First-principles data

Formula; Symmetry; Theory; Cell volume per atom [A^3/atom]; lab value
Mg7Fe3O10; P-1; r2SCAN+U; 9.6; -
Bi₄CdCaBa₄; I222, #23; r2SCAN+rVV10; 40.8; -
KTaSe3; P63mc; PBE; 29.4; -
AlBeNaP₂; P3m1, #156; HSE06; 17.9; -
SrI₂; P2₁/c, #14; vdW-DF3-opt2; 40.6; SrI2 (Pbca): volume = 41.45 Å³/atom (diffraction)
PbK₄O₄; Cmcm, #63; r2SCAN; 21.0; PbK4O4 (P-1): volume = 20.79 Å³/atom (diffraction)
cubic double perovskite MgSr₂TeO₆; Fm-3m, #225; r2SCAN; 12.4; -
TlC₄O₂F₂; P-1, #2; r2SCAN+rVV10; 12.7; volume = 13.59 Å³/atom (293 K, diffraction)
PtLiCsSe₃; C2/m, #12; vdW-DF-cx; 26.6; -
ReNpUB₆; Pbam, #55; r2SCAN; 10.8; -
RbOH·3H₂O; Amm2, #38; r2SCAN+rVV10; 8.7; -
InPb₂CsO₆; C2/m, #12; r2SCAN; 20.8; -